DFT results

When ordered ScHf0.5Zr0.5Co2In (Amm2) is calculated with DFT-LDA, the formation energy from the elements is -0.42 eV atom⁻¹.
We ran DFT (PBE) on silver bismuth oxide (AgBiO2) (R-3m) and found that its G_VRH is 19.72 GPa, its Hill-averaged Young's modulus is 55.00 GPa, its second-order elastic constant C11 is 114.3 GPa, its second-order elastic constant C12 is 53.79 GPa, its second-order elastic constant C13 is 75.36 GPa and its second-order elastic constant C33 is 180.2 GPa.
We ran r2SCAN meta-GGA on V_Th[0] in thorium ruthenium boride (ThRu2B2) (Fddd) (supercell size: 30 atoms) and found that its average outward displacement of the defect's nearest neighbors is 0.026 angstrom and its maximum atomic displacement in the host lattice is 0.122 angstrom.
We ran r2SCAN meta-GGA on a (111)-oriented film of indium metal (approximately 9 Å thick) and found that its vacuum work function is 4.06 eV.
We ran r2SCAN meta-GGA on a neutral Lu interstitial in LuBa2Cu3O6 (P4/mmm) (48-atom cell) and found that its maximum atomic displacement in the host lattice is 0.767 angstrom.
When V_Bi[0] (3-fold site) in bismuth(I) chloride (C2/m) (supercell size: 24 atoms) is calculated with r2SCAN+D3(BJ), the average outward displacement of the defect's nearest neighbors is -0.285 angstrom and the maximum atomic displacement in the host lattice is 1.594 angstrom.
We ran DFT (PBE) on an ultrathin sheet of Bi3Sb3Se5S4 and found that its mean distance to the closest neighbouring atom is 2.756 angstrom, its height difference Δz between the highest and lowest atoms is 6.919 angstrom, its lattice parameter a is 7.030 angstrom, its unit-cell parameter b is 7.036 angstrom, its average nearest-neighbor distance around S (CN = 3) is 2.828 angstrom and its average nearest-neighbor distance around Se (CN = 3) is 2.878 angstrom.
We ran r2SCAN+rVV10 on the (100) surface of lutetium cobalt manganese silicide (LuCoMnSi2) (I-4m2) (d_slab = 7.7 Å) and found that its density of electronic states g(E) within roughly 0.2 eV on either side of the Fermi level is 0.528 states/eV per atom, its spin polarization near E_F is -11.96 % and its largest atomic spin magnetic moment is 3.430 μB.
When Cs2InBiBr5Cl (I4mm) is calculated with PBE+D3(BJ) (remark: doubtful: it includes the strain energy of another functional's geometry), the formation energy from the elements is -1.43 eV atom⁻¹.
We ran PBE+D3(BJ) on claudetite (As2O3) (P21/c) and found that its formation energy from the elements is -1.19 eV atom⁻¹. In experiments on it, the formation enthalpy is -313 kcal/mol for As4O6 (monoclinic, 298 K).
We ran SevenNet-0 (machine-learned potential) on tin(IV) oxide (P6_222) and found that its average volume per atom is 23.4 Å³ per atom. When SnO2 (P42/mnm) is measured, the volume is 11.97 Å³/atom (diffraction).
When In substituting for Ag in AgAl3 (C2/m) (1 in 9) is calculated with DFT (PBEsol), the lattice parameter a is 5.034 angstrom, the unit-cell parameter b is 2.897 angstrom, the c-axis lattice parameter is 9.209 angstrom, the average bond length at the dopant site (12 nearest neighbors) is 2.909 angstrom and the lattice volume change on a per-atom basis is 1.425 %.
We ran DFT (PBE) on In3SbAs2 (Cmc2_1) (remark: doubtful: it includes the strain energy of another functional's geometry) and found that its formation energy from the elements is -0.19 eV atom⁻¹.
When V_Li[0] (next to 3 Ga, 4 In and 7 Li) in Li-In-Ga compound Li3InGa (R3m) (35-atom supercell, referenced to the pure elements) is calculated with DFT (PBEsol), the defect formation enthalpy ΔH_f is 0.91 eV.
When Ge7S2SeTe4 (Cm) is calculated with DFT (PBE), the lattice parameter a is 7.507 angstrom, the unit-cell parameter b is 4.084 angstrom and the c-axis lattice parameter is 23.41 angstrom.
When the (110) Na3Cl2Br surface (I4/mmm) (d_slab = 8.6 Å) is calculated with r2SCAN meta-GGA, the E_vac − E_CBM is 1.28 eV.